Simulation summary

formula & symmetry & case & method & remark & highest optical phonon frequency at Γ [1/cm] & experiment \\
\hline
SiGe & Cm & at 0.5 GPa & Tersoff (force field) & without LO-TO splitting & 515 & Si0.5Ge0.5 (diamond-type random alloy, Fd-3m): highest zone-centre phonon = 490 cm⁻¹ (film, 300 K, Raman scattering) \\
HfSSe & P3m1 & +3% shear strain between [1-100] and [11-20] & LDA & without LO-TO splitting & 312 & - \\
AgInTe₂ & R3̄m, #166 & - & SevenNet-l3i5 (machine-learned potential) & without LO-TO splitting & 119 & AgInTe2 (I-42d): highest zone-centre phonon = 168 cm⁻¹ (far-infrared reflectivity) \\
SbTaSe₄ & Cmmm, #65 & - & GGA-PBEsol & without LO-TO splitting & 229 & - \\
PtCoNi₂Si₈ & P4mm, #99 & - & PET-OMat-S (machine-learned potential) & without LO-TO splitting & 396 & - \\
Li2ZrWO6 & R3 & - & PET-OMat-S+D3(BJ) (machine-learned potential) & without LO-TO splitting & 866 & - \\
ordered InP₀.₅As₀.₅ & P4̄m2, #115 & (001) plane strained biaxially by +0.75% & PET-OMat-S (machine-learned potential) & without LO-TO splitting & 278 & - \\
Ir₃Al & Pm3̄m, #221 & - & r²SCAN & without LO-TO splitting & 260 & - \\
Bi₂TiAlO₆ & R3, #146 & - & PET-OMat-S (machine-learned potential) & without LO-TO splitting & 641 & - \\
rock-salt HfC & Fm-3m & - & GGA-PBEsol & without LO-TO splitting & 457 & - \\
wurtzite InP & P6₃mc, #186 & uniaxial strain ε = +0.8% along [11̄00] & Vashishta (force field) & without LO-TO splitting & 356 & unstrained InP (zinc blende (B3), F-43m): highest zone-centre phonon = 306.9 cm⁻¹ (confocal micro-Raman) \\
In₂Ga₂SiO₈ & C2/m, #12 & - & MACE-MPA-0 (machine-learned potential) & without LO-TO splitting & 835 & - \\
rhombohedral perovskite KNbO₃ & - & uniaxial [0001] strain of +2%, laterally clamped & GGA-PBE & without LO-TO splitting & 607 & unstrained KNbO3 (R3m): highest zone-centre phonon = 600 cm⁻¹ (A1(TO) frequency) \\
Ni₂Ga₂N & P4/mmm, #123 & - & GGA-PBEsol & without LO-TO splitting & 740 & - \\
PbSi3Ge4 & P3m1 & - & PET-MAD-S 1.6 (machine-learned potential) & without LO-TO splitting & 464 & - \\
PbRu₂SnO₆ & R3, #146 & - & GGA-PBE & doubtful: it relaxed to a cell whose proportions differ from the given one's by over 8%; without LO-TO splitting & 543 & - \\